Calculated properties

compound & symmetry & case & method & cell volume per atom [Å^3/atom] & expt. \\
\hline
LiC (lithium carbide) & R-3m & - & r2SCAN & 8.8 & LiC (Immm): volume = 11.99 Å³/atom (diffraction) \\
Y-Rh-Zn compound YRh₂Zn₃ & P6/mmm & - & r2SCAN & 16.5 & - \\
Sr2LaN2 & R-3m & - & PBEsol & 24.2 & - \\
Ho-Cu-Ag-In compound HoCuAgIn & F-43m & - & r2SCAN & 19.2 & - \\
SrTeO3 & Cc & no spin & r2SCAN & 17.1 & SrTeO3 (C2): volume = 17.89 Å³/atom (295 K, diffraction) \\
I & Immm & no spin & r2SCAN+D4 & 41.8 & I (Cmce): volume = 42.63 Å³/atom (diffraction) \\
F₁₁HHf₃ & P1 & - & r2SCAN & 11.9 & - \\
tribasic sodium phosphate (Na₃PO₄) & Cmcm & - & r2SCAN+rVV10 & 13.8 & - \\
SiCN & Pbcn & - & r2SCAN+rVV10 & 12.2 & - \\
Chevrel phase LiMo6Se8 & R-3 & - & r2SCAN & 20.9 & - \\
AgBr₂ (silver bromide) & C2/m & - & r2SCAN+D4 & 27.7 & - \\
strontium lithium nitridoaluminate (LiSrAl₃N₄) & P-1 & - & r2SCAN & 11.5 & - \\